DFT results

WC-type NbN [P-6m2], Lu substituting for Nb, 1 in 18; DFT (r2SCAN); electronic DOS in a window of about ±0.4 eV centered on the Fermi energy: 0.264 states/eV per atom
Al$_{3}$F$_{18}$GdLa$_{2}$ [Immm]; HISS (remark: doubtful); directionally averaged hole effective mass (harmonic mean): 7.371 m_0
NbRu$_{4}$Y$_{3}$ [P4/mmm], iridium on the ruthenium site (8-fold site), 1/16 substitution; DFT (r2SCAN); substitutional energy: -1.2 eV
D019 InNi$_{3}$, rhodium on the indium site, 1/6 substitution; DFT (r2SCAN) (remark: doubtful: the average over energy may be far from the value at the Fermi level itself, and can even change the other way); spin polarization near the Fermi level: -46.20 %
CaO$_{6}$SnTe(11$\bar{2}$0) slab [P312], 5.3 Å thick; r2SCAN+D3(BJ)-ATM (remark: doubtful: it includes the strain energy of another functional's geometry); surface energy σ: 1.5 J/m2
AuCu$_{2}$Pt$_{9}$ [P4/mmm], neutral gold vacancy defect, supercell size: 48 atoms, reference: pure elements; r2SCAN+SOC (remark: doubtful: it includes the strain energy of another functional's geometry); defect formation energy: 0.8 eV
BaBr$_{2}$H$_{4}$O$_{2}$(001) slab [C2/c], 7.6 Å thick; DFT (r2SCAN); surface energy σ: 0.2 J/m2
B$_{2}$CrIr$_{5}$Sc$_{2}$ [P4/mbm], vanadium on the chromium site, 1/4 substitution; DFT (PBEsol) (remark: doubtful); total magnetic moment per cell: 8.313 Bohr magnetons
Cd$_{3}$SeTe$_{2}$ [Cc]; DFT (PBEsol); atomic volume: 32 Å³ per atom
Ge$_{2}$Mn$_{2}$Y [I4/mmm]; PET-OMat-S (machine-learned potential); E$_{form}$: -0.5 eV atom⁻¹
PbC2N2S2 [C2/c], neutral C vacancy, 28-atom cell, from the pure elements; DFT (PBEsol); defect formation energy: 1.6 eV
HfO$_{6}$Pt$_{2}$ [P$\bar{3}$1m]; DFT (r2SCAN); atomic volume: 11 Å³ per atom
CGe$_{4}$Sn(100) slab [I$\bar{4}$m2], film thickness: 3.8 Å, termination: H; DFT (LDA); ionization energy: 4.1 eV
MnTa$_{2}$W(110) slab [P4/mmm], 6.6 Å thick; DFT (r2SCAN) (remark: doubtful); surface energy σ: 2.8 J/m2
Ti3NbGe8 [C222]; optPBE-vdW; electronic DOS in a window of about ±0.4 eV centered on the Fermi energy: 0.347 states/eV per atom
HfMo$_{8}$Nb$_{2}$(110) slab [C2/m], 9.3 Å thick; hybrid DFT (HSE06); electronic DOS in a window of about ±0.2 eV centered on the Fermi energy: 0.694 states/eV per atom
BiLaPd$_{6}$ [P4/mmm], tin on the bismuth site, 1/4 substitution; optB88-vdW (remark: doubtful: it includes the strain energy of another functional's geometry); substitutional energy: -1.1 eV
tetragonal SrHfO3 [I4/mcm], Pt substituting for Hf, 12.5% Pt; GW (G₀W₀@r2SCAN); calculated max. energy gap near E$_{F}$: 4.303 eV; calculated energy separation between the highest filled and lowest empty states: 4.303 eV [observed: undoped SrHfO3 (cubic perovskite, Pm-3m): band gap = 6.1 eV]
Ta2Cr [I4/mmm]; DFT (r2SCAN); lattice parameter a: 3.122 angstrom; cell length c: 9.742 angstrom
CsRbCa2H6 [Fm-3m]; DFT (r2SCAN); incompressibility: 25 GPa
CoGe$_{2}$Hf$_{3}$ [Pnma]; PET-OMat-S (machine-learned potential) (remark: without LO-TO splitting); top zone-centre optical mode: 286 1/cm
IrO$_{4}$Ru(010) slab [Cmmm], 6.3 Å thick; SevenNet-l3i5 (machine-learned potential); surface energy σ: 1.0 J/m2
wurtzite-derived GeMgN$_{2}$, tungsten on the magnesium site, 1/8 substitution; PBEsol+U; calculated max. energy gap near E$_{F}$: 2.430 eV; calculated energy separation between the highest filled and lowest empty states: 0.000 eV [observed: GeMgN2 (Pna21): band gap = 4.28 eV (film, optical transmittance)]
Au$_{6}$Pd$_{2}$Ta(100) slab [C2/m], 11.7 Å thick; DFT (r2SCAN); surface energy σ: 1.0 J/m2
MnS$_{4}$TiV [Cm]; DFT (PBEsol); E$_{form}$: -1.1 eV atom⁻¹
Cd$_{2}$MgSTe$_{2}$ [Cm], selenium on the tellurium site (next to 2 Cd and 2 Mg), 1/12 substitution; DFT (PBEsol); substitutional energy: -0.6 eV
Nb$_{6}$Si$_{5}$ [C2/c], neutral niobium vacancy defect (5-fold site), 44-atom simulation cell, Si-rich chemical potentials; r2SCAN+rVV10; defect formation energy: 1.6 eV
MnSe [R$\bar{3}$m], neutral selenium vacancy defect (site 1 of 2), 24-atom supercell; hybrid DFT (HSE06) (remark: not the ground state); total magnetic moment per cell: 56.21 Bohr magnetons; max. atomic spin moment m$_{s}$: 4.622 Bohr magnetons
BPd$_{2}$ [Pnnm], lithium on the palladium site, 1/16 substitution; SevenNet-l3i5 (machine-learned potential); substitutional energy: 0.1 eV
CNb$_{2}$Se$_{2}$ [P$\bar{3}$m1]; rVV10; calculated bandgap: 0.0 eV
BaGaIn$_{3}$Mg [P3m1]; hybrid DFT (HSE06); calculated bandgap: 0.0 eV
HfZr2Ru3Co3Al3 [Imm2]; DFT (r2SCAN); incompressibility: 196 GPa